DFT results

[DFT-r2SCAN] ordered Ga0.5Al0.5N (P3m1), under biaxial strain of -2.4% in the (11-20) plane: calculated Eg = 3.4 eV
[DFT-PBE] ScTaB2 (Pmn21), +1.5% biaxial strain in the (010) plane: calculated Eg = 0.0 eV
[DFT-HSE06] PtPdSe2S2 (P2_1), +1.5% strain applied along the [100] axis: calculated Eg = 0.9 eV
[DFT-HSE06] LuTaO4 (Pc): calculated Eg = 5.3 eV
[GW (G0W0 from PBE)] Mg2Si (Fm-3m): calculated Eg = 0.6 eV [lab value: band gap = 0.77 eV (antifluorite, 0 K)]
[DFT-PBE] W3Ru8Al (R3m): calculated Eg = 0.0 eV
[HSE06@PBE] GeSi2N4 (Pm), +1% biaxial strain in the (001) plane: calculated Eg = 4.8 eV
[revPBE] B1 LaAs, under biaxial strain of -3% in the (001) plane: calculated Eg = 0.0 eV
[DFT-r2SCAN] GaAlS3 (R-3): calculated Eg = 2.0 eV
[PBE0] ordered Sn0.5Ge0.5O2 (F-43m), cell parameters taken from TiGeO4: calculated Eg = 5.2 eV
[GW (G0W0 from PBE)] zinc blende Si0.5Ge0.5: calculated Eg = 1.0 eV [lab value: Si0.5Ge0.5 (alloy, amorphous): optical gap = 1.43 eV (film, hydrogenated a-Si,Ge:H, about 50 at.% Ge, magnetron sputtered, Tauc plot)]
[DFT-PBE] Pd3Ag (Cmmm): calculated Eg = 0.0 eV
[DFT-HSE06] double perovskite Ba2AgO6I, under an applied pressure of 12 GPa: calculated Eg = 0.9 eV
[DFT-PBE] ordered W0.5Mo0.5S1.5Se0.5, freestanding sheet: calculated Eg = 1.7 eV
[HSE06@PBE] GaS (P-6m2): calculated Eg = 2.4 eV [lab value: GaS (2H beta layered hexagonal, P63/mmc): band gap = 2.58 eV (300 K, optical absorption)]
[HSE06@PBE] ordered HfS1.5Se0.5 (P3m1): calculated Eg = 1.3 eV